First-principles data

At the MACE-MPA-0 (machine-learned potential) level, Au4CuAl5 (P-6m2) (remark: doubtful: it relaxed to a cell whose proportions differ from the given one's by over 8%) shows a formation enthalpy of -0.23 eV/atom.
At the PBE+D4 level, InGa3S4 (P3m1) (remark: doubtful: it includes the strain energy of another functional's geometry) shows a formation enthalpy of -0.67 eV/atom.
According to DFT (PBEsol), AgHgN (P-6m2) has a formation enthalpy of 0.84 eV/atom.
As measured, SiO2 (alpha, P3121) has a formation enthalpy of -910.94 kJ/mol (298 K). At the revPBE+D3(BJ) level, SiO2 (silica) (I4_1/amd) (remark: doubtful: it includes the strain energy of another functional's geometry) shows a formation enthalpy of -2.59 eV/atom.
At the PET-OMat-S (machine-learned potential) level, VSi4C5 (P3m1) shows a formation enthalpy of -0.12 eV/atom.
At the WC level, TaNb3P4 (Cc) (Cc ordering, 38% unlike pairs) (remark: doubtful: it includes the strain energy of another functional's geometry) shows a formation enthalpy of -1.08 eV/atom.
According to DFT (PBEsol), Sn2SbTaO6 (Pmm2) has a formation enthalpy of -1.54 eV/atom.
At the r2SCAN+rVV10 level, AuInSn2 (P-3m1) (remark: doubtful: it includes the strain energy of another functional's geometry) shows a formation enthalpy of -0.05 eV/atom.
According to DFT-LDA, K5AuPAs (P6_3mc) has a formation enthalpy of -0.45 eV/atom.
According to PBE+U, NiZn2MoO6 (R3) has a formation enthalpy of -1.72 eV/atom.
According to DFT (PBEsol), ZrWHf2N4 (P-3m1) has a formation enthalpy of -1.24 eV/atom.
According to DFT-LDA, TaSnSe4 (P2/m) has a formation enthalpy of -0.55 eV/atom.
According to PBE+rVV10L, Hf2Pt2S7Se (Cm) (remark: doubtful: it includes the strain energy of another functional's geometry) has a formation enthalpy of -0.92 eV/atom.
When HfO2 (P21/c) is measured, the formation enthalpy is -1145 kJ/mol (298 K, Barin thermochemical tables). According to DFT-LDA, monoclinic HfO2 (P21/c) (remark: doubtful: it includes the strain energy of another functional's geometry) has a formation enthalpy of -3.98 eV/atom.
At the LAK level, HfCr (P-6m2) (remark: doubtful: it includes the strain energy of another functional's geometry) shows a formation enthalpy of 0.55 eV/atom.
At the DFT (PBEsol) level, HfSi4C5 (P3m1) shows a formation enthalpy of -0.14 eV/atom.
According to LAK, Ni2Mo (P63/mmc) (remark: doubtful: it includes the strain energy of another functional's geometry) has a formation enthalpy of 0.12 eV/atom.
According to rev-vdW-DF2, MoP (molybdenum phosphide) (P6_3/mmc) (remark: doubtful: it includes the strain energy of another functional's geometry) has a formation enthalpy of -0.63 eV/atom.
According to PET-OMat-S (machine-learned potential), InYAl2N4 (P-42m) has a formation enthalpy of -0.96 eV/atom.
According to rev-vdW-DF2, As2FeAlO6 (Pmm2) has a formation enthalpy of -1.51 eV/atom.
At the r2SCAN meta-GGA level, CdCoTe2 (R3m) (remark: not the ground state; doubtful: it includes the strain energy of another functional's geometry) shows a formation enthalpy of -0.14 eV/atom.
At the DFT (PBE) level, K2TiWO6 (Amm2) (remark: doubtful: it includes the strain energy of another functional's geometry) shows a formation enthalpy of -2.53 eV/atom.
According to DFT-LDA, PbZrCO (P3m1) (remark: doubtful: it includes the strain energy of another functional's geometry) has a formation enthalpy of -0.62 eV/atom.
At the r2SCAN+rVV10 level, NbMoS4 (P-6m2) shows a formation enthalpy of -1.13 eV/atom.
According to DFT (PBEsol), Y6ScGaN8 (P2/m) has a formation enthalpy of -1.63 eV/atom.
According to BLYP, HfNb3O8 (Immm) (remark: doubtful: it includes the strain energy of another functional's geometry) has a formation enthalpy of -2.82 eV/atom.
At the DFT (PBE) level, Sc4CdAs4S (R3m) shows a formation enthalpy of -0.85 eV/atom.
In the lab, GeSe (Pnma) shows a formation enthalpy of -50.3 kJ/mol, or -0.26066 eV/atom (298.15 K). According to SCAN, GeSe (germanium selenide) (P6_3mc) (remark: doubtful: it includes the strain energy of another functional's geometry) has a formation enthalpy of -0.04 eV/atom.
According to PET-OMat-S (machine-learned potential), Au4InGe (P-6m2) has a formation enthalpy of -0.01 eV/atom.
According to DFT-LDA, AlIn3Sb4 (Cm) has a formation enthalpy of -0.08 eV/atom.
According to vdW-DF-cx, FeNiCl4 (C2/m) (remark: doubtful: it includes the strain energy of another functional's geometry) has a formation enthalpy of -0.89 eV/atom.
Experiment gives CoAs2 (Pnnm) a formation enthalpy of -22 kcal/mol (marcasite, 298 K). According to r2SCAN meta-GGA, CoAs2 (cobalt diarsenide) (Pnnm) (remark: doubtful: it includes the strain energy of another functional's geometry) has a formation enthalpy of -0.29 eV/atom.